Computed values

brookite TiO2 [Pbca], +0.5% biaxial strain in the (001) plane
functional: SevenNet-0 (machine-learned potential)
volume: 11.1 Å³/atom
lab value: unstrained TiO2 (Pbca): volume 10.72 Å³/atom (diffraction)

hexagonal Co2Ge [P63/mmc]
functional: MACE-MPA-0 (machine-learned potential)
volume: 11.7 Å³/atom

Zn3CdS4 [P3m1]
functional: DFT-PBEsol
volume: 20.5 Å³/atom

MoTiN2 [Pmm2]
functional: DFT-PBEsol
volume: 9.7 Å³/atom

Pt2SnS6 [P-31m], +2% (0001) biaxial strain
functional: SevenNet-l3i5+D3(BJ) (machine-learned potential)
volume: 19.9 Å³/atom

NbTiO4 [I-4m2], uniaxially strained by +1.5% along [100]
functional: MACE-MPA-0 (machine-learned potential)
volume: 12.5 Å³/atom

Ta2S5 [Cmmm]
functional: PET-OMAD-S (machine-learned potential)
volume: 23.9 Å³/atom

TaTiSi2 [Cmmm]
functional: DFT (LDA)
volume: 14.5 Å³/atom

WTiSi4 [Amm2], -2.4% (001) biaxial strain
functional: DFT-PBEsol
volume: 13.5 Å³/atom

GaIn2P3 [Imm2]
functional: PBEsol+D3
volume: 23.2 Å³/atom

Nb2TiHfSi4 [Pm]
functional: DFT-r2SCAN
volume: 15.5 Å³/atom

half-Heusler MnPtSn [F-43m]
functional: DFT-PBEsol
volume: 19.1 Å³/atom
lab value: volume 20.48 Å³/atom (diffraction)

ZrLaBr2 [R3m]
functional: PBE+D3(BJ)
volume: 28.8 Å³/atom

Cd2SSe [P3m1], uniaxially strained by +1% along [11-20]
functional: DFT-PBEsol
volume: 26.3 Å³/atom

AlNi3 [Fm-3m], at p = 3 GPa
functional: DFT-PBEsol
volume: 10.8 Å³/atom

PtIrReV [Pmm2]
functional: DFT-PBE
volume: 14.4 Å³/atom

β-TeO3, at p = 15 GPa
functional: PET-MAD-S 1.6 (machine-learned potential)
volume: 10.4 Å³/atom
lab value: TeO3 (R-3c) at ambient pressure: volume 11.35 Å³/atom (diffraction)

TiZrBa2O6 [P4/mmm]
functional: DFT-r2SCAN
volume: 13.9 Å³/atom

RuMgO3 [Pnma]
functional: DFT-PBE
volume: 10.2 Å³/atom

Au3CuSn4 [P-3m1], +1.6% uniaxial strain along [1-100]
functional: DFT-PBEsol
volume: 21.5 Å³/atom

AlGa4PAs4 [Cm]
functional: PET-OMat-S+D3(BJ) (machine-learned potential)
volume: 22.3 Å³/atom

MoSSe [P-6m2]
functional: GFN1-xTB (tight binding)
remark: doubtful: it relaxed to a cell whose proportions differ from the given one's by over 8%
volume: 19.0 Å³/atom

GeSb2Te4 [I-4m2]
functional: DFT-PBEsol
volume: 30.5 Å³/atom

AlGaCo2 [P4/mmm], +2% (110) biaxial strain
functional: PET-MAD-S 1.6 (machine-learned potential)
volume: 11.7 Å³/atom

Ga2Co6Mn3Si [I4/mmm], +0.5% (001) biaxial strain
functional: DFT-PBEsol
volume: 11.1 Å³/atom

Pb2HfSnO6 [P4/mmm]
functional: DFT-r2SCAN
volume: 13.8 Å³/atom

Ge5Si3 [R3m], uniaxially strained by +1.5% along [0001]
functional: DFT (LDA)
volume: 21.8 Å³/atom

TiPbSr2O6 [P4mm]
functional: DFT-PBE
volume: 15.1 Å³/atom

anatase-type SnO2 [I41/amd], +1.2% biaxial strain in the (001) plane
functional: revPBE+D3(BJ)
volume: 14.1 Å³/atom
lab value: unstrained SnO2 (P42/mnm): volume 11.92 Å³/atom (diffraction)

AuPt [P-6m2], +2.25% (0001) biaxial strain
functional: DFT-r2SCAN
volume: 16.7 Å³/atom

Pt3ScAgO8 [R3m]
functional: MACE-MPA-0+D3(BJ) (machine-learned potential)
volume: 12.5 Å³/atom

open-framework Si (Si24)
functional: MACE-MPA-0 (machine-learned potential)
volume: 21.7 Å³/atom
lab value: Si (Fd-3m): volume 20.02 Å³/atom (diffraction)